1. LaCo2Ni2B4 (space group #81): DFT (PBE) density 7.06 g/cm3, decomposition energy ΔEd (compound minus competing phases) 51 meV per atom, cohesive energy 5.83 eV/atom, density of states at the Fermi level 0.56 per eV per atom
2. ZrFeH6 (space group #216): r2SCAN meta-GGA E_form -0.3 eV/atom
3. Mg4ZnS5 (space group #166): r2SCAN+rVV10 E_form -1.5 eV/atom
4. BaSrZnWO6 (space group I-4): HSE06 hybrid DFT theoretical lowest direct bandgap 4.68 eV, theoretical electronic band gap Eg with SOC included 4.56 eV, density 7.29 g/cm3, decomposition energy ΔEd (compound minus competing phases) 15 meV per atom; vs experimental value: BaSrZnWO6 (Fm-3m): band gap 3.5 eV (powder, 295 K, diffuse reflectance)
5. tetragonal potassium tetrafluoroaluminate (space group #127): DFT (PBE) volume per atom 14 A^3/atom; vs experimental value: volume 13.06 Å³/atom (diffraction)
6. HfTiN2Cl2 (space group #11), gap: HSE06, wavelength: 450, thickness: 500: r2SCAN+rVV10 with independent particles and HSE06's gap polarization anisotropy of the absorption onset 1.72 eV, absorption coefficient at 450 nm 2.63 per μm, maximum theoretical power conversion efficiency (PCE) of a solar absorber layer 500 nm thick 20.7 %, high-frequency dielectric constant ε∞ in the independent-particle approximation 5.65
7. RbK3Pt2Te4 (space group #59): r2SCAN+rVV10 volume per atom 32 A^3/atom
8. cesium selenite (Cs2SeO3) (space group #62): r2SCAN meta-GGA E_form -1.6 eV/atom
9. Cu2TcO4Cl3 (space group #5): r2SCAN meta-GGA E_form -1.0 eV/atom
10. Co2TiIn (space group #225), double counting: fixed, kelvin: 600: PBEsol+DMFT at 600 K with a fixed double counting magnetic-ion character at the poorer band edge in DMFT, set to 0 if gapless or if a wide band determines the gap 0.0 %
11. CoNiSi4 (space group #123): r2SCAN meta-GGA net magnetization 0.0 μB/atom
12. Na5OsO6 (space group C2/m): r2SCAN meta-GGA E_form -1.6 eV/atom
13. Hf2CuSb3 (space group P-4m2): r2SCAN meta-GGA bulk modulus 102 GPa
14. Sr2La3Sb3As (space group P63/mcm): r2SCAN meta-GGA theoretical energy gap 0.0 eV
15. NiMn2Cr2O8 (space group #12): r2SCAN meta-GGA E_form -2.0 eV/atom
16. V4Os2BeSi (space group #6): r2SCAN meta-GGA volume per atom 13 A^3/atom
17. Fr9Mn2O2F9 (space group Cmcm): r2SCAN+U volume per atom 26 A^3/atom
18. dicalcium aluminate (Ca2Al2O5) (space group #26): DD-r2SCANH theoretical energy gap 6.7 eV
19. Ag3VSe4 (space group P-43m): r2SCAN+rVV10 volume per atom 28 A^3/atom
20. Tl2MgO4 (space group Fd-3m): HSE06 hybrid DFT theoretical energy gap 1.8 eV
21. CsAgZrSe3 (space group Cmcm): r2SCAN meta-GGA net magnetization 0.0 μB/atom
22. CsFeO2 (space group Pnma): DFT (PBE) net magnetization 0.0 μB/atom
23. lithium orthotantalate (Li3TaO4) (space group #186): HSE06 hybrid DFT E_form -2.6 eV/atom
24. NaCuFe2S4 (space group #31): r2SCAN meta-GGA maximum on-site magnetic moment 3.37 μB, magnetization 0.00 T, FM stabilisation energy against the most favourable competing order -490 meV per magnetic atom